Computed values

[LDA] Sr2In2O5 in I-42m: theoretical minimum direct band gap = 1.642 eV
[OFR2] θ-Al2Cu: enthalpy of formation = -0.16 eV atom⁻¹; vs measured: formation enthalpy -40.2 kJ/mol, or -0.139 eV/atom (θ)
[PBEsol on HSE06 bands + SOC] GaSe (gallium(II) selenide) in C2/m: μn (directional avg., T = 300 K) = 213.0 cm²/Vs, directionally averaged hole mobility at 300 K = 137.2 cm²/Vs; vs measured: GaSe (hexagonal): electron mobility 60 cm²/(V s) (300 K); GaSe (phase not stated): hole mobility 20 cm²/(V s) (298 K)
[LDA] ZrTe2 (zirconium(IV) telluride) in R-3m, uniaxially strained by -1.2% along [11-20]: DOS within ~0.2 eV of EF = 0.306 states/eV per atom, mean carrier speed at the Fermi energy = 4.829 10⁵ m/s
[WC] SrMgZnAl2 in I-4m2: enthalpy of formation = -0.20 eV atom⁻¹
[r²SCAN] CdHgC4N4Se3S in P1 (remark: doubtful: two programs disagree under PBEsol): a-axis length = 4.545 angstrom
[r²SCAN] Be3CdS3Se in R3m: lowest Γ-point phonon frequency excluding acoustic modes (imaginary reported as negative) = 48.11 cm^-1, κ_lat ⊥ c at 300 K = 12.94 W/(m·K)
[GGA-PBEsol] Na2SrSnS4 in I-42m: cell volume per atom = 22.5 Å³ per atom; vs measured: Na2SrSnS4 (R3c): volume 24.32 Å³/atom (296 K, diffraction)
[LDA] NaGeNO in Pmmn: theoretical E_gap = 1.42 eV
[HSE06] AgCu2AsTe4 in I-42m (remark: doubtful): theoretical E_gap = 0.29 eV
[PBEsol+D3(BJ)] Ca3MgCu2 in P4/mmm, biaxially strained by -1% in the (100) plane: theoretical E_gap = 0.00 eV
[r²SCAN] Sc2CS in R3m, biaxially strained by -1% in the (0001) plane: out-of-plane strain normal to (0001) = 0.363 %
[HSE06] Rb2HfCl2I4 in C2/m, uniaxially strained by +1% along [100]: cell volume per atom = 40.9 Å³ per atom
[r2SCAN+D3(BJ)] montroydite (mercury oxide), biaxially strained by +2% in the (001) plane: cell volume per atom = 16.6 Å³ per atom; vs measured: unstrained HgO (Pnma): volume 16.07 Å³/atom (diffraction)
[r²SCAN] TaAl3 (tantalum trialuminide) in Pm-3m: cell volume per atom = 15.6 Å³ per atom; vs measured: TaAl3 (I4/mmm): volume 15.75 Å³/atom (293 K, diffraction)
[GGA-PBEsol] Li2MgZnH6 in R3, at 12 GPa: total (electronic + ionic) dielectric constant = 12.1
[HSEsol] Y2RuPdZn in Imm2: DOS within ~0.2 eV of EF = 0.425 states/eV per atom
[GGA-PBEsol] Sr3Sc2O5S in P4/mmm: CBM effective mass = 0.62 m₀
[r²SCAN] MoMnIrGe in Imm2 (remark: doubtful): cell volume per atom = 14.0 Å³ per atom
[r²SCAN] LiAg4F5 in I4/m: enthalpy of formation = -1.54 eV atom⁻¹
[r²SCAN] ZnPdAu6 in I4/mmm, on the lattice of CdPdAu6: lowest Γ-point phonon frequency excluding acoustic modes (imaginary reported as negative) = 42.17 cm^-1
[MACE-MPA-0 (machine-learned potential)] TaNbW2Mo8 in P-1, biaxially strained by +2.4% in the (100) plane: elastic strain energy = 24.40 meV per atom, half-trace of the in-plane stress tensor (compression negative) = 9.616 GPa
[vdW-DF] Mg3SnSe4 in P4/mmm: enthalpy of formation = -1.07 eV atom⁻¹
[SevenNet-l3i5 (machine-learned potential)] Ba2SrTiSn2O9 in P-3m1: shear modulus (VRH average) = 91.78 GPa, Young's modulus (Voigt–Reuss–Hill average) = 228.5 GPa, C11 = 274.0 GPa, C12 = 88.71 GPa, C13 = 86.22 GPa, C33 = 271.5 GPa